compound & symmetry & theory & average volume per atom [Å³/atom] & expt. \\
\hline
AlGa3Te10 & P1 & r2SCAN+D3(BJ) & 32.2 & - \\
Ga$_{2}$AlIr$_{2}$La$_{2}$ & Cm & optB88-vdW & 21.3 & - \\
Ti$_{6}$CSb$_{2}$ & Fm-3m & PBEsol & 15.7 & - \\
AuPt$_{5}$ & P4/mmm & PET-OMAD-S (machine-learned potential) & 15.3 & - \\
FeMnNi$_{2}$ & P4/mmm & LDA & 10.2 & - \\
AlIn$_{3}$Sb$_{4}$ & Amm2 & PET-OMAD-S (machine-learned potential) & 33.1 & - \\
In$_{2}$Au$_{3}$Pd$_{3}$Ni & Cm & PBEsol & 16.0 & - \\
LaAlO3 & Imma & MACE-MPA-0 (machine-learned potential) & 11.2 & LaAlO3 (Pm-3m): volume = 11.11 Å³/atom (diffraction) \\
Al$_{4}$N$_{2}$PAs & Cm & r2SCAN & 15.4 & - \\
GaInSe$_{2}$ & P3m1 & rev-vdW-DF2 & 27.3 & - \\
BeNaP & P4/nmm & HSE06 & 15.7 & - \\
AgCd2AlO4 & I-42m & PBEsol & 14.2 & - \\